DFT results

orthorhombic PbCd2STe2 (Imm2), biaxially strained by +1.5% in the (001) plane, cell otherwise fixed; DFT-HSE06; calculated VBM–CBM gap: 1.63 eV
tetragonal La5As4Bi (I4/mmm); SCAN+rVV10; calculated VBM–CBM gap: 0.00 eV
Ba3Y4O9 (R3), +2% biaxial strain in the (10-10) plane, other dimensions held; DFT-HSE06; calculated VBM–CBM gap: 4.80 eV; vs experimental value: unstrained Ba3Y4O9 (R3): band gap = 5.59 eV (powder, diffuse reflectance)
monoclinic Hf-Co-Al compound Hf2CoAl4 (Cm); MS-PBEl; calculated VBM–CBM gap: 0.00 eV
monoclinic C2F6S (P2_1/m); HSE06+D3(BJ); calculated VBM–CBM gap: 5.97 eV
tetragonal calcium molybdenum oxide (Ca2MoO4) (I4/mmm), in the Sr2MoO4 lattice; r²SCAN-L; calculated VBM–CBM gap: 0.00 eV
cubic rubidium palladium hydride (Rb2PdH6) (Fm-3m); DFT-r2SCAN; calculated VBM–CBM gap: 3.84 eV
orthorhombic C16H8S3 (P2_12_12_1); SCC-DFTB+LJ (tight binding); calculated VBM–CBM gap: 2.56 eV